Simulation summary

ReMoSSe3 (P3m1) was studied in r²SCAN+D3(BJ), where its density equals 7.837 g/cm^3, its mean nearest-neighbour distance equals 2.480 Å, its lattice parameter along the a axis equals 3.256 Å, its lattice parameter c equals 12.72 Å and its average distance from the Re site to its 6 nearest neighbors equals 2.510 Å.
AlSi2HS (P3m1) was studied in r²SCAN+rVV10, where its density equals 2.004 g/cm^3, its mean nearest-neighbour distance equals 1.999 Å, its lattice parameter along the a axis equals 3.739 Å, its lattice parameter c equals 7.953 Å and its average distance from the Al site to its 4 nearest neighbors equals 2.371 Å.
Within r2SCAN, Ta2VMoGa2 (P-4m2) is found to have a density of 11.46 g/cm^3, a mean nearest-neighbour distance of 2.606 Å, a lattice parameter along the a axis of 3.612 Å, a lattice parameter c of 7.197 Å and an average distance from the Ta site to its 5 nearest neighbors of 2.659 Å.
Mg4SnC2Sb (P-6m2) was studied in r2SCAN, where its density equals 4.157 g/cm^3, its mean nearest-neighbour distance equals 2.481 Å, its lattice parameter along the a axis equals 3.293 Å, its lattice parameter c equals 15.38 Å and its average distance from the Mg site to its 3 nearest neighbors equals 2.224 Å.
In experiments on Ta3B4 (Immm), the density is 13.6 g/cm³ (δ, orthorhombic, theoretical density) and a = 3.133 Å (on the paper's own axes). Ta3B4 (Immm) was studied in r2SCAN, where its density equals 13.49 g/cm^3, its mean nearest-neighbour distance equals 2.063 Å, its lattice parameter along the a axis equals 3.135 Å, its b lattice parameter equals 3.285 Å, its lattice parameter c equals 14.01 Å and its mean first-shell distance at the Ta site equals 2.426 Å.
Within r2SCAN, LaAu2Sn2 (P21/m) is found to have a density of 10.44 g/cm^3, a mean nearest-neighbour distance of 2.816 Å, a lattice parameter along the a axis of 4.683 Å, a b lattice parameter of 4.695 Å, a lattice parameter c of 11.15 Å and a β (conventional cell) of 91.20 degrees.
Within r2SCAN, Ba2TiPdO6 (Fm-3m) is found to have a density of 6.782 g/cm^3, a mean nearest-neighbour distance of 2.153 Å, a lattice parameter along the a axis of 8.011 Å and an average distance from the Ti site to its 6 nearest neighbors of 1.976 Å.
Within r2SCAN, GeNi3Si2 (P4mm) is found to have a density of 6.699 g/cm^3, a mean nearest-neighbour distance of 2.334 Å, a lattice parameter along the a axis of 3.724 Å, a lattice parameter c of 5.449 Å and an average distance from the Ge site to its 13 nearest neighbors of 2.767 Å.
Pb4Hg2S3Se3 (C2/m) was studied in r2SCAN, where its density equals 8.272 g/cm^3, its mean nearest-neighbour distance equals 2.849 Å, its lattice parameter along the a axis equals 7.350 Å, its b lattice parameter equals 12.45 Å, its lattice parameter c equals 7.346 Å and its β (conventional cell) equals 111.1 degrees.
Mg4PtAgGe2 (P-6m2) was studied in r2SCAN, where its density equals 6.107 g/cm^3, its mean nearest-neighbour distance equals 2.686 Å, its lattice parameter along the a axis equals 4.436 Å, its lattice parameter c equals 8.704 Å and its average distance from the Ag site to its 11 nearest neighbors equals 2.860 Å.
Within r2SCAN, 2H-AuAlO2 (P63/mmc) is found to have a density of 9.550 g/cm^3, a mean nearest-neighbour distance of 1.969 Å, a lattice parameter along the a axis of 2.899 Å, a lattice parameter c of 12.23 Å and an average bond length from Au to its 2 closest atoms of 2.115 Å.
Within r2SCAN, Li3LuSc2Te6 (P-31m) is found to have a density of 5.467 g/cm^3, a mean nearest-neighbour distance of 2.968 Å, a lattice parameter along the a axis of 7.243 Å, a lattice parameter c of 7.028 Å, an average bond length from Lu to its 6 closest atoms of 3.003 Å and an average bond length from Sc to its 6 closest atoms of 2.950 Å.
Within r2SCAN, In3Ga2Al2P7 (I-4m2) is found to have a density of 3.965 g/cm^3, a mean nearest-neighbour distance of 2.426 Å, a lattice parameter along the a axis of 3.990 Å, a lattice parameter c of 39.70 Å and an average distance from the P site to its 4 nearest neighbors of 2.450 Å.
CuInAlGa3O8 (R3m) was studied in r2SCAN, where its density equals 6.079 g/cm^3, its mean nearest-neighbour distance equals 1.960 Å, its lattice parameter along the a axis equals 5.998 Å, its lattice parameter c equals 14.27 Å, its average bond length from Al to its 6 closest atoms equals 1.923 Å and its average bond length from Ga to its 6 closest atoms equals 2.000 Å.
Within r2SCAN, LiSe8 (C2) is found to have a density of 4.154 g/cm^3, a mean nearest-neighbour distance of 2.313 Å, a lattice parameter along the a axis of 12.18 Å, a b lattice parameter of 7.986 Å, a lattice parameter c of 5.510 Å and a β (conventional cell) of 107.7 degrees.
BaCa2Si6 (R-3) was studied in r2SCAN, where its density equals 3.099 g/cm^3, its mean nearest-neighbour distance equals 2.650 Å, its lattice parameter along the a axis equals 6.815 Å, its lattice parameter c equals 15.43 Å, its average bond length from Ba to its 6 closest atoms equals 3.193 Å and its average bond length from Ca to its 6 closest atoms equals 3.108 Å.